DFT results

Within HISS, HgGa4As4Te (R3m) is found to have a theoretical smallest direct gap of 0.429 eV and a hole mass (harmonic mean over directions) of 0.186 m_e.
Within r²SCAN+rVV10, tungstenite (tungsten disulphide) (P63/mmc) (uniaxially strained by +0.75% along [11-20]) is found to have a theoretical smallest direct gap of 1.868 eV. As measured, WS2 (P63/mmc) has a smallest direct gap of 1.97 eV (roughly, as the A exciton's energy, at an unstated temperature, by spectroscopic ellipsometry, on exfoliated multilayer flakes).
cubic perovskite CsHgF3 (Pm-3m) (-1.2% equibiaxial strain in (111)) was studied in GW (G₀W₀@PBE), where its theoretical smallest direct gap equals 4.798 eV.
Cd2HgZnSe3S (Pmm2) was studied in mBJ, where its theoretical smallest direct gap equals 1.432 eV.
Mg2STe (R3m) (+4.5% biaxial strain in the (0001) plane, other dimensions held) was studied in DFT-PBEsol, where its theoretical smallest direct gap equals 1.393 eV.
Ca4AsSeSCl (I-4m2) was studied in B3LYP, where its theoretical smallest direct gap equals 2.669 eV.
tin(IV) sulfide (SnS2) (R-3m) was studied in HSE06+D3(BJ), where its theoretical smallest direct gap equals 2.534 eV. Experimentally, SnS2 (P-3m1) has a smallest direct gap of 2.88 eV (optical measurement).
Within AK13, 3R-molybdenum diselenide (R3m) (uniaxially strained by -1.6% along [0001]) is found to have a theoretical smallest direct gap of 1.434 eV. As measured, unstrained MoSe2 (P63/mmc) has a smallest direct gap of 1.47 eV (single crystal, optical absorption).
Within DFT-HSE06, Sr2Ta2O7 (Cmcm) (at 20 GPa) is found to have a theoretical smallest direct gap of 4.068 eV. When Sr2Ta2O7 (Cmcm) at ambient pressure is measured, the band gap is 4.55 eV (powder).
ordered Mg0.5Zn0.5O (Pmmn) (+1% equibiaxial strain in (100)) was studied in DFT-HSE06, where its theoretical smallest direct gap equals 4.577 eV. When Mg0.5Zn0.5O (alloy, P63mc) is measured, the band gap is 4.5 eV (film).
Within mBEEF, CsKNa2Te2 (P4mm) (-1.2% equibiaxial strain in (110)) is found to have a theoretical smallest direct gap of 2.855 eV.
Within GW (G₀W₀@r²SCAN), KBiSSe (R3m) is found to have a theoretical smallest direct gap of 2.507 eV.
AuGeAs (R3m) (on the lattice of AuSiAs) was studied in DFT (LDA), where its theoretical smallest direct gap equals 1.216 eV.
Within r²SCAN0, SrAl2P2 (P63/mmc) is found to have a theoretical smallest direct gap of 2.847 eV.
Within DFT-HSE06, SnSi2 (Imm2) is found to have a theoretical smallest direct gap of 1.203 eV.
Within r²SCAN+rVV10, HfTiSn2C4 (P3m1) is found to have a theoretical smallest direct gap of 1.509 eV.
Within HSE06+D3(BJ), La2In2Se5S (Cm) is found to have a theoretical smallest direct gap of 1.163 eV and a hole mass (harmonic mean over directions) of 0.590 m_e.
Within r²SCAN+rVV10, CdGe2I6 (C2/m) is found to have a theoretical smallest direct gap of 2.496 eV.
ordered AlAs0.8Sb0.2 (I-4) (+1.6% strain along [001], no Poisson relaxation) was studied in WC, where its theoretical smallest direct gap equals 1.548 eV.
LaIBr2 (Cmc21) was studied in PBEsol+D3(BJ), where its theoretical smallest direct gap equals 2.632 eV.
scheelite-type lutetium arsenate was studied in RS-DDH+SOC, where its theoretical smallest direct gap equals 6.731 eV.
Hg3Zn3S5Se (P3m1) was studied in PBE0, where its theoretical smallest direct gap equals 2.028 eV.
Within mBJ, RbInSe (Cmcm) (uniaxially strained by -1% along [010]) is found to have a theoretical smallest direct gap of 0.608 eV.
CaAgSb (P63mc) was studied in PBE0, where its theoretical smallest direct gap equals 1.857 eV.